Simulation summary

Within r²SCAN, cubic perovskite rubidium magnesium trifluoride is found to have a density ρ of 4.138 g/cm³, a mean nearest-neighbour (NN) spacing of 2.198 Å, a lattice constant a of 4.060 Å and a Mg-site bond length averaged over the 6 nearest neighbours of 2.030 Å.
Ir2NiCu3 in No. 164 was studied in revTPSS (remark: doubtful: it includes the strain energy of another functional's geometry), where its ΔEf equals 0.08 eV atom⁻¹.
Ge5Sn3 in No. 156 was studied in GGA-PBE, where its V/N equals 28.4 Å3/atom.
Within HSE, K2Sn2AsSb in No. 156 (+2% strain along [1-100], no Poisson relaxation) (remark: doubtful: the step to a band edge, which was taken from another method's bands, may not hold here) is found to have a theoretical smallest valence-to-conduction band gap at the same k-point of 0.536 eV.
Al4SeS3 in P3m1 was studied in PBE+D3(BJ), where its density ρ equals 2.654 g/cm³, its mean nearest-neighbour (NN) spacing equals 2.346 Å, its lattice constant a equals 3.589 Å, its cell length c equals 15.88 Å and its Al-site bond length averaged over the 4 nearest neighbours equals 2.402 Å.
Within GGA-PBEsol, 2H-SiGe is found to have a bulk modulus B0 of 82 GPa.
A 2D sheet of In2SeS was studied in HSE, where its theoretical smallest valence-to-conduction band gap at the same k-point equals 2.805 eV.
Within SevenNet-0 (machine-learned potential), Fe6GaBi in P-6m2 is found to have a bulk modulus B0 of 108 GPa.
Within DFT-LDA, a 2D sheet of BiSbTe3 (+3% in-plane biaxial strain) is found to have an energy difference ΔE with respect to the unstrained lattice of 12.82 meV/atom and an average in-plane stress (tensile positive) of 2.062 N/m.
IrPd3Si4 in No. 6 was studied in GGA-PBE, where its lattice constant a equals 5.594 Å, its b lattice parameter equals 3.466 Å, its cell length c equals 6.149 Å, its density ρ equals 8.689 g/cm³, its mean nearest-neighbour (NN) spacing equals 2.432 Å and its angle between the a and c axes of the conventional cell equals 90.29 degrees.
TaVO5 in P2/m (at 5 GPa) was studied in GGA-PBEsol, where its lattice constant a equals 3.742 Å, its b lattice parameter equals 3.603 Å, its cell length c equals 12.41 Å, its density ρ equals 6.222 g/cm³, its mean nearest-neighbour (NN) spacing equals 1.822 Å and its shortest V–neighbor distance in the first coordination shell equals 1.722 Å.
Cd2GeSiN4 in No. 7 was studied in SevenNet-0 (machine-learned potential), where its ΔEf equals -0.29 eV atom⁻¹.
Within MACE-MPA-0+D3(BJ) (machine-learned potential), Sb2SSeTe in No. 160 (biaxial ε∥ = +1.5%, (0001) plane) (remark: without LO-TO splitting) is found to have a top zone-centre optical mode of 228 cm^-1.
Experiment gives Si (Fd-3m) a volume of 20.02 Å³/atom (298 K, diffraction). Within GFN1-xTB (tight binding), bct elemental silicon in No. 139 is found to have a V/N of 23.1 Å3/atom.
PbSe in Cmcm (-1.2% uniaxial strain along [100]) was studied in DFT-LDA (remark: without LO-TO splitting), where its top zone-centre optical mode equals 142 cm^-1.
RbKCa2F6 in Fm-3m (+3% uniaxial strain along [001], other dimensions held) was studied in r²SCAN, where its applied uniaxial stress (σ > 0 for tension) equals 3.201 GPa.